Computed values

GGA-PBE predicts that KMnP (space group #129) (+3% biaxial strain in the (001) plane) (remark: not the ground state) has a (001) out-of-plane strain of -1.780 %. WC predicts that AgLiBi₂O₆ (space group #146) (remark: doubtful: it includes the strain energy of another functional's geometry) has a formation enthalpy of -0.92 eV/atom. rSCAN predicts that MoReTe₄ (space group #187) has a DOS within ~0.2 eV of E_F of 0.606 states/eV per atom. PBE+D3(BJ) gives 4H-silicon carbide (-3% uniaxial strain along [0001], other dimensions held) a calculated band gap of 2.05 eV. In the lab, unstrained SiC (4H, P63mc) shows a band gap of 3.2 eV (scanning tunnelling spectroscopy). PBE+D3(BJ) predicts that SnSSe (space group P2/m) (+1% uniaxial strain along [001]) has a longest S bond length in the first coordination shell of 2.617 Å and a mean ε_trans of -0.314 %. PET-OMat-S (machine-learned potential) gives spinel iron chromium sulfide (at 2 GPa) an average volume per atom of 17.2 Å3/atom. In experiments on FeCr2S4 (Fd-3m) at ambient pressure, the volume is 17.85 Å³/atom (diffraction). HSE gives NaNbO₃ (sodium niobate) (space group #160) (-1.5% biaxial strain in the (0001) plane) a calculated lowest direct band-gap energy E_dir of 4.763 eV. Experimentally, unstrained NaNbO3 (Pbcm) has a smallest direct gap of 4.45 eV (295 K, spectroscopic ellipsometry). GGA-PBEsol gives AuAlO₂ (space group #166) (remark: doubtful) a hole eff. mass (directional harmonic avg.) of 0.396 mₑ. GGA-PBEsol gives HfW₃Mo₂N₆ (space group #164) (+2% biaxial strain in the (0001) plane) an average volume per atom of 10.4 Å3/atom. GGA-PBEsol gives VPtSSe₃ (space group #156) (+1.5% shear strain between [1-100] and [0001]) a DOS within ~0.2 eV of E_F of 0.458 states/eV per atom, a near-E_F spin polarization of 75.72 % and a maximum spin magnetic moment on a single atom of 1.758 Bohr magnetons. MS2 gives SnSi₇ (space group #215) (+1% biaxial strain in the (001) plane) a calculated band gap of 0.55 eV. GGA-PBEsol predicts that TaSiC2 (space group Pmm2) has a formation enthalpy of 0.44 eV/atom. GGA-PBEsol gives LiAuCuTl (space group #216) a ρ of 12.34 g cm⁻³, an average nearest-neighbor distance of 2.742 Å, a length of lattice vector a of 6.333 Å and an average of the 8 shortest interatomic distances from the Tl site of 2.742 Å. SCAN gives TiGeO₄ (space group #186) (remark: doubtful: it includes the strain energy of another functional's geometry) a formation enthalpy of -2.50 eV/atom. GGA-PBEsol predicts that WSiC₂ (space group #156) has a DOS within ~0.2 eV of E_F of 0.406 states/eV per atom. PET-MAD-S 1.6+D3(BJ) (machine-learned potential) gives InGa₂P₃ (space group #156) an average volume per atom of 21.7 Å3/atom. PET-OMat-S (machine-learned potential) gives ReMnAl₂Ge₂ (space group #115) (remark: without LO-TO splitting) a maximum zone-center phonon frequency (no LO-TO splitting) of 355 cm⁻¹. BLYP gives GeSiO₄ (space group #164) a hole eff. mass (directional harmonic avg.) of 1.880 mₑ. HSE06@PBE predicts that RbYS2 (space group R-3m) (-2% biaxial strain in the (11-20) plane) has a calculated lowest direct band-gap energy E_dir of 4.001 eV. PBEsol0 predicts that SrHfCu10 (space group P6/mmm) (+1.5% biaxial strain in the (10-10) plane) has a calculated band gap of 0.00 eV. MS2 predicts that InAlP2 (space group P-4m2) (-1% uniaxial strain along [110]) has an average volume per atom of 22.8 Å3/atom. GGA-PBEsol predicts that NbCrN₂ (space group #156) (on the lattice of NbVN2) has an average nearest-neighbor distance of 1.922 Å and an average of the 4 shortest interatomic distances from the Cr site of 1.882 Å. r²SCAN predicts that PbCd₂SeTe₂ (space group #44) has a longest Se bond length in the first coordination shell of 2.958 Å. SevenNet-l3i5 (machine-learned potential) predicts that Cd₂Zn₂SSe₃ (space group #6) has a lowest zone-center optical phonon frequency (negative if imaginary) of 32.66 cm⁻¹. DFT-LDA predicts that Ga₃Al₂N₃As₂ (space group #160) has a ρ of 5.139 g cm⁻³, an average nearest-neighbor distance of 2.048 Å, a length of lattice vector a of 3.403 Å, a lattice constant c of 43.98 Å and an average of the 4 shortest interatomic distances from the N site of 2.008 Å. GGA-PBEsol predicts that 4H-Ge (space group P63/mmc) has an average volume per atom of 22.8 Å3/atom. In experiments on Ge (Fd-3m), the volume is 22.64 Å³/atom (298 K, diffraction). GGA-PBEsol predicts that Ge₂Si (space group #139) has a DOS within ~0.2 eV of E_F of 0.428 states/eV per atom, a mean Fermi velocity ⟨v_F⟩ of 12.04 10⁵ m/s and a total-energy difference E − E_Imm2 of 317.6 meV/atom. HSE06@PBE predicts that SiGeAs₂O (space group #4) has a calculated band gap of 1.49 eV. GGA-PBEsol predicts that Ti₇PdSi₈ (space group #6) has a ρ of 4.767 g cm⁻³, an average nearest-neighbor distance of 2.461 Å, a length of lattice vector a of 6.427 Å, a b of 3.641 Å, a lattice constant c of 9.917 Å and a β (conventional cell) of 90.04 degrees. DFT-LDA gives TaSbCl (space group P3m1) a DOS within ~0.2 eV of E_F of 0.436 states/eV per atom and a mean Fermi velocity ⟨v_F⟩ of 5.210 10⁵ m/s. GGA-PBEsol predicts that SnZrO₃ (space group #160) (+0.5% biaxial strain in the (0001) plane) has a calculated lowest direct band-gap energy E_dir of 2.653 eV. HSE gives AgBiCr2O8 (space group I-4) (+5.4% shear strain between [100] and [001]) a calculated band gap of 2.36 eV.